Simulation summary

SevenNet-l3i5 (machine-learned potential) run on orthorhombic CGeSeZn (I212121) (remark: without LO-TO splitting) finished: highest Γ-point phonon frequency = 600 cm^-1
DFT-PBE run on orthorhombic CoNiPt2 (Cmmm), +1% biaxial strain in the (010) plane finished: net magnetic moment μ = 0.88 μB/atom
DFT (r2SCAN) run on tetragonal lanthanum tantalate (LaTaO4) (P-4m2), at 4 GPa finished: calculated minimum direct band gap = 2.833 eV
DFT-PBE run on orthorhombic ordered Na2S0.5Se0.5 (Amm2), on the lattice of Ag4SSe finished: hole effective mass (harmonic mean over directions) = 0.603 m₀
PBE0 run on wurtzite aluminum antimonide finished: calculated minimum direct band gap = 2.172 eV [experimental value: AlSb (F-43m): smallest direct gap = 2.22 eV (300 K, optical)]
SevenNet-l3i5 (machine-learned potential) run on orthorhombic zirconium cobalt hydride (ZrCoH3) (Cmcm) finished: formation energy per atom = -0.40 eV per atom
DFT-PBE run on LaGaO3 (Imma), -1.5% uniaxial strain along [001] finished: a = 5.557 Å, b-axis lattice constant = 7.920 Å, length of lattice vector c = 5.514 Å, volumetric mass density = 7.024 g/cm3, nearest-neighbor distance averaged over all atoms = 2.073 Å, d_min(La–first shell) = 2.367 Å [experimental value: unstrained LaGaO3 (perovskite, Pnma): density = 7.208 g/cm³ (from unit-cell volume)]
PBE+U run on orthorhombic Ba2Cr4La2O11 (Cmmm) finished: a = 8.023 Å, b-axis lattice constant = 15.74 Å, length of lattice vector c = 3.973 Å
PET-OMat-S+D3(BJ) (machine-learned potential) run on trigonal ordered MoS0.25SeTe0.75 (P3m1) finished: Voigt–Reuss–Hill shear modulus = 32.89 GPa, aggregate Young's modulus Y (VRH) = 82.43 GPa, elastic stiffness coefficient c11 = 160.2 GPa, elastic stiffness coefficient c12 = 49.15 GPa, elastic stiffness coefficient c13 = 16.88 GPa, elastic stiffness coefficient c33 = 69.14 GPa
DFT-PBE run on tetragonal Ga8Hf (I4/mmm) finished: formation energy per atom = -0.05 eV per atom
DFT-PBE run on hexagonal Fe3GaTi2 (P63/mmc), on the lattice of Zr2Fe3Ga (remark: doubtful) finished: net magnetic moment μ = 0.58 μB/atom
DFT-PBE run on trigonal AgAlTi (P3m1), on the lattice of TiCuAl finished: elastic stiffness coefficient c44 = 47.47 GPa, VRH Poisson's ratio = 0.352, isotropic aggregate V_P = 5.984 km s⁻¹, polycrystalline shear wave velocity = 2.862 km s⁻¹, elastic Debye temperature θ_D = 388.5 K
DFT (r2SCAN) run on hexagonal La2SSe2 (P-6m2) finished: formation energy per atom = -2.09 eV per atom
PBE+D4 run on trigonal AlIn2PSb2 (P3m1) finished: volume per atom = 29.9 Å3/atom
DFT-PBEsol run on monoclinic C7GeSi8 (Pm), -1% biaxial strain in the (100) plane finished: a = 5.578 Å, b-axis lattice constant = 3.094 Å, length of lattice vector c = 10.57 Å, volumetric mass density = 3.519 g/cm3, nearest-neighbor distance averaged over all atoms = 1.903 Å, d_min(C–first shell) = 1.844 Å
PET-OMat-S (machine-learned potential) run on 15R-silicon carbide, +0.5% biaxial strain in the (0001) plane finished: volume per atom = 10.6 Å3/atom [experimental value: unstrained SiC (P3m1): volume = 10.34 Å³/atom (diffraction)]